Simulation summary

| Compound | Symmetry | Case | Method | Remark | Result | measured |
|---|---|---|---|---|---|---|
| GeSiN2O | Cc | (010) surface, 11.2 Å film | PBE+D3(BJ) | - | electron affinity 4.2 eV | - |
| Zn2SeTe | Pmn21 | - | Stillinger-Weber (force field) | - | bulk modulus 76 GPa | - |
| Ag8S3O | F-43m | - | DFT-LDA | - | hole mass (harmonic mean over directions) 0.483 m_e | - |
| t-hafnium oxide(100) surface | - | thickness t = 3.6 Å | vdW-DF-cx | doubtful: it includes the strain energy of another functional's geometry | surface energy 1.3 J/m2 | - |
| rhombohedral Li2TaNbO6 | R3 | point defect v_Ta^×, vs. pure elements, 40 atoms/cell | PW91 | doubtful: it includes the strain energy of another functional's geometry | formation energy 17.6 eV | - |
| tetragonal RuNiSi4 | P4/mmm | - | MACE-MPA-0 (machine-learned potential) | doubtful: it relaxed to a cell whose proportions differ from the given one's by over 8% | lowest optical phonon at the zone centre (negative if imaginary) 93.09 cm⁻¹ | - |
| TaSiC2 | P3m1 | neutral C vacancy (site 6 of 6), 36-atom cell, from the pure elements | DFT-LDA | doubtful: it includes the strain energy of another functional's geometry | formation energy 1.5 eV | - |
| columbite-type tin dioxide | - | - | SevenNet-0+D3(BJ) (machine-learned potential) | - | volume 12 Å³/atom | SnO2 (P42/mnm): volume = 11.92 Å³/atom (diffraction) |
| α-germanium selenide | Pnma | isolated sheet, 4 ML | GGA-PBE | - | ionization energy 4.5 eV | GeSe (orthorhombic layered, Pnma): ionisation energy = 5.48 eV (XPS) |
| GeSi4C4Sn | R3m | - | PET-OMat-S (machine-learned potential) | - | formation energy 0.3 eV/atom | - |
| trigonal ZrSeTe | P3m1 | isolated sheet, 1L | PBE+SOC | doubtful | work function 4.9 eV | - |
| MnP-type palladium monosilicide(010) surface | - | thickness t = 6.9 Å | GGA-PBEsol | - | work function 4.7 eV | - |
| tetragonal ZnIn2 | I4/mcm | point defect Cd_Zn, dopant: Cd, 12.5% | GGA-PBE | doubtful: the k-mesh, or the interpolation on it, may be too coarse | density of states within about 0.4 eV of the Fermi level 0.358 states/eV per atom | - |
| monoclinic Sr3P4 | Cc | point defect Se_P (8-fold site), on 1 of 16 sublattice sites | SevenNet-0 (machine-learned potential) | - | substitution energy -0.4 eV | - |
| monoclinic Sc2TiSiO7(010) surface | Cm | thickness t = 4.3 Å | GGA-PBE | doubtful: it includes the strain energy of another functional's geometry | surface energy 1.3 J/m2 | - |
| InAlN2 | I-42d | neutral In vacancy, 32-atom cell | GGA-PBEsol | - | net spin moment of the cell 0.999 μB; largest spin moment on one atom 0.160 μB | - |
| orthorhombic KO3Cl(100) surface | Pnma | thickness t = 6.9 Å | GGA-PBEsol | - | electron affinity 0.9 eV | - |
| wurtzite aluminum antimonide | - | - | AM05 | doubtful: it includes the strain energy of another functional's geometry | formation energy -0.1 eV/atom | AlSb (F-43m): formation enthalpy = -12.034 kcal/mol (298 K) |
| W2MoGe2Si4 | Fmm2 | - | optB86b-vdW | - | density of states within about 0.4 eV of the Fermi level 0.160 states/eV per atom | - |
| tetragonal lithium gallate(110) surface | P4/mmm | thickness t = 8.5 Å | PBE+D3(BJ) | - | electron affinity 5.0 eV | - |
| zinc-blende cadmium telluride | F-43m | - | PBE+D3 | - | theoretical widest gap near the Fermi level 0.650 eV; theoretical gap between filled and empty levels 0.650 eV | band gap = 1.5 eV (bulk) |
| ScNbCo2Sb2 | R3m | - | GGA-PBE | - | mean electron effective mass 1.76 m_e | - |
| rock-salt MgSe | Fm-3m | - | revPBE | - | theoretical smallest direct gap 2.410 eV | MgSe (zinc blende, F-43m): band gap = 4.05 eV (300 K) |
| monoclinic GaAlAsP(010) surface | Cm | thickness t = 17.7 Å | r²SCAN | - | surface energy 0.9 J/m2 | - |
| orthorhombic silicon diphosphide | Pbam | - | r²SCAN+D3(BJ) | - | hole mass (harmonic mean over directions) 0.695 m_e | - |
| CaLaAlO4 | I4mm | (100) surface, 5.6 Å film | vdW-DF-C09 | - | ionization energy 3.9 eV | - |
| TaW | Cmme | (110) surface, 6.6 Å film | r²SCAN | - | mean distance to the nearest neighbour 2.656 Å; distance between the film's outermost nuclei 5.110 Å; shortest distance between two atoms 2.591 Å | - |
| MgZnSe2 | P4/mmm | As substituting for Se (next to 4 Mg and 2 Zn), 1 in 16 | GGA-PBE | - | lattice constant a 3.853 Å; lattice constant c 5.436 Å; mean distance from the doped site to its 6 nearest neighbours 2.706 Å; change in volume per atom 0.054 % | - |
| zinc-blende gallium antimonide(110) surface | - | thickness t = 4.4 Å | GGA-PBE | - | theoretical band gap 0.9 eV | bulk GaSb (F-43m): band gap = 0.67 eV (direct) |
| rock-salt sodium chloride | Fm-3m | - | GGA-PBE | - | mean electronic relative permittivity 2.485; long-wavelength refractive index (mean over directions) 1.576; birefringence (extraordinary less ordinary index) 0.000 | electronic permittivity = 2.34, refractive index = 1.544 (halite, cubic, at 589 nm) |
| CoNiSi4 | P-1 | - | GGA-PBEsol | - | lattice constant a 3.769 Å; lattice constant b 6.532 Å; lattice constant c 6.536 Å | - |
| monoclinic NiPdPt4Ge3 | Pm | - | r²SCAN | - | theoretical band gap 0.0 eV | - |